Q: What does SCAN0 give for the Al_B defect (site 5 of 5) in triclinic SrCaH2B5O10Cl (space group P1) (1 of 10 replaced)?
A: The calculated widest gap near the Fermi level is 7.939 eV and the calculated gap between filled and empty levels is 7.939 eV.

Q: What does vdW-DF3-opt1 give for the neutral V_O defect (site 1 of 2) in orthorhombic MgZnO2 (space group C222) (24-atom simulation cell)?
A: The calculated widest gap near the Fermi level is 1.894 eV and the calculated gap between filled and empty levels is 1.894 eV.
Measurements on MgZnO2 (alloy, P63mc) find a band gap of 4.5 eV (film).

Task: estimate the GGA-PBEsol result for Cl substituting for S (site 3 of 6) in MgCd2Zn3S6 (space group P3m1) (1 in 24) (remark: doubtful: the moment doesn't fit the electron count, so bands are partly filled on this k-mesh).
Answer: calculated widest gap near the Fermi level 1.326 eV and calculated gap between filled and empty levels 0.000 eV

Q: What does PBE0-1/3 give for monoclinic LiCa2ReO6 (space group C2/m)?
A: The calculated widest gap near the Fermi level is 4.838 eV and the calculated gap between filled and empty levels is 4.838 eV.

Task: estimate the HISS result for the Mg_Si defect (site 1 of 2) in α-Si3N4 (1 of 12 replaced).
Answer: calculated widest gap near the Fermi level 4.318 eV, calculated gap between filled and empty levels 1.995 eV, net spin moment of the cell 2 μB and largest spin moment on one atom 0.621 μB
Experimentally, undoped Si3N4 (P31c) has an optical gap of 5.6 eV (powder, diffuse reflectance edge).

Q: What does DD-RSH-CAM give for the neutral V_Hf defect in monoclinic TlHfS2F (space group P21/m) (30-atom simulation cell)?
A: The calculated widest gap near the Fermi level is 2.234 eV and the calculated gap between filled and empty levels is 2.234 eV.

Q: What does PBEsol0+SOC give for rhombohedral Ga3PSb2 (space group R3)?
A: The calculated widest gap near the Fermi level is 0.718 eV and the calculated gap between filled and empty levels is 0.718 eV.

Q: What does HSE give for the C_P defect (site 1 of 5) in monoclinic In5AlP5As (space group Cm) (1 of 15 replaced)?
A: The calculated widest gap near the Fermi level is 1.307 eV and the calculated gap between filled and empty levels is 0.000 eV.

Q: What does evGW0@r²SCAN give for the neutral V_Pb defect (site 1 of 2) in orthorhombic Pb3SnS4 (space group Pmn21) (32-atom simulation cell)?
A: The calculated widest gap near the Fermi level is 0.524 eV and the calculated gap between filled and empty levels is 0.524 eV.

Task: estimate the HSE result for the neutral V_O defect in hexagonal BaCdOPo (space group P63mc) (32-atom simulation cell).
Answer: calculated widest gap near the Fermi level 1.438 eV and calculated gap between filled and empty levels 1.438 eV

Q: What does HSE give for a neutral Zn vacancy (site 1 of 2) in MgCdZn2O4 (space group I-4) (32-atom cell)?
A: The calculated widest gap near the Fermi level is 1.690 eV, the calculated gap between filled and empty levels is 1.690 eV, the net spin moment of the cell is 2 μB and the largest spin moment on one atom is 0.473 μB.

Q: What does B1WC give for Cd3HgSe4 (space group Pm)?
A: The calculated widest gap near the Fermi level is 0.999 eV and the calculated gap between filled and empty levels is 0.999 eV.

Q: What does HSE give for the Co_In defect in rock-salt InN (1 of 16 replaced)?
A: The calculated widest gap near the Fermi level is 1.163 eV and the calculated gap between filled and empty levels is 1.163 eV.
As measured, undoped InN (P63mc) has a band gap of 0.7 eV (approximate).

Q: What does HSEsol give for N substituting for O (next to 3 Ge) in TiGeO4 (space group Pmmm) (6.25% N)?
A: The calculated widest gap near the Fermi level is 2.880 eV, the calculated gap between filled and empty levels is 2.880 eV, the net spin moment of the cell is 1 μB and the largest spin moment on one atom is 0.744 μB.

Task: estimate the r²SCAN result for rhombohedral Y3Sc2In2N7 (space group R3m).
Answer: calculated widest gap near the Fermi level 1.259 eV and calculated gap between filled and empty levels 1.259 eV

Q: What does GGA-PBEsol give for the Ce_Ba defect in orthorhombic perovskite BaTiO3 (1 of 6 replaced)?
A: The calculated widest gap near the Fermi level is 1.968 eV and the calculated gap between filled and empty levels is 0.000 eV.
Experimentally, undoped BaTiO3 (perovskite, P4mm) has a band gap of 3.3 eV (approximate).

Task: estimate the B1WC result for the Sb_Ir defect in cubic Cs2KIrF6 (space group Fm-3m) (1 of 4 replaced).
Answer: calculated widest gap near the Fermi level 4.221 eV and calculated gap between filled and empty levels 4.221 eV

Task: estimate the HSE result for a neutral Zn vacancy (site 1 of 2) in CdHg4Zn3Te8 (space group Cmm2) (32-atom cell).
Answer: calculated widest gap near the Fermi level 0.867 eV and calculated gap between filled and empty levels 0.000 eV

Task: estimate the HISS result for trigonal MgPb2Se3 (space group P-3m1).
Answer: calculated widest gap near the Fermi level 1.000 eV and calculated gap between filled and empty levels 1.000 eV

Task: estimate the HISS result for the H_O defect (site 1 of 4) in orthorhombic Sr3Sn2O7 (space group Cmcm) (1 of 28 replaced).
Answer: calculated widest gap near the Fermi level 4.032 eV, calculated gap between filled and empty levels 1.056 eV, net spin moment of the cell 1 μB and largest spin moment on one atom 0.109 μB

Task: estimate the HSE result for arsenopyrite-type IrN2.
Answer: calculated widest gap near the Fermi level 1.183 eV and calculated gap between filled and empty levels 1.183 eV

Task: estimate the BLYP result for La substituting for Sr in Sr4GeS5 (space group I4) (1 in 16) (remark: doubtful: the cells may differ in a second way, such as a distortion that only some of them made, so their differences needn't come from the stated change).
Answer: calculated widest gap near the Fermi level 2.314 eV and calculated gap between filled and empty levels 0.000 eV

Task: estimate the DD-r²SCANH result for the Co_Cd defect in Sr2PbO4-type Cd2SnO4 (1 of 8 replaced) (remark: doubtful).
Answer: calculated widest gap near the Fermi level 2.659 eV

Task: estimate the r²SCAN+rVV10 result for orthorhombic ZnTeMoO6 (space group P21212).
Answer: calculated widest gap near the Fermi level 3.262 eV and calculated gap between filled and empty levels 3.262 eV

Task: estimate the PBE0 result for the neutral V_S defect in trigonal Mg3Cd3STe5 (space group P3m1) (48-atom simulation cell).
Answer: calculated widest gap near the Fermi level 1.863 eV and calculated gap between filled and empty levels 1.863 eV

Task: estimate the HISS result for tetragonal Mg7NiO8 (space group P4/mmm).
Answer: calculated widest gap near the Fermi level 4.747 eV, calculated gap between filled and empty levels 4.747 eV and largest spin moment on one atom 1.774 μB

Q: What does HSE give for the Mg_Cu defect in tetragonal KCuH2 (space group I-42d) (1 of 8 replaced)?
A: The calculated widest gap near the Fermi level is 2.771 eV, the calculated gap between filled and empty levels is 0.000 eV and the largest spin moment on one atom is 0.026 μB.

Task: estimate the HSE result for Al substituting for Sn in LiSnBr3 (space group R3c) (1 in 8).
Answer: calculated widest gap near the Fermi level 1.980 eV, calculated gap between filled and empty levels 1.980 eV, net spin moment of the cell 1 μB and largest spin moment on one atom 0.336 μB

Task: estimate the mBEEF result for the neutral V_N defect (site 1 of 6) in monoclinic ScIn2Ga3N6 (space group Cm) (36-atom simulation cell).
Answer: calculated widest gap near the Fermi level 1.815 eV and calculated gap between filled and empty levels 0.000 eV

Q: What does HISS give for monoclinic Cd4Zn3SeS6 (space group C2) (closely spaced dopants)?
A: The calculated widest gap near the Fermi level is 2.696 eV and the calculated gap between filled and empty levels is 2.696 eV.

Q: What does HSE give for the Si_Ga defect in monoclinic In3Ga2P2Sb3 (space group C2) (1 of 6 replaced)?
A: The calculated widest gap near the Fermi level is 0.693 eV and the calculated gap between filled and empty levels is 0.000 eV.

Task: estimate the HSE result for the Sr_Ac defect in tetragonal Li2AcBS4 (space group I-42m) (1 of 4 replaced).
Answer: calculated widest gap near the Fermi level 2.968 eV and calculated gap between filled and empty levels 0.000 eV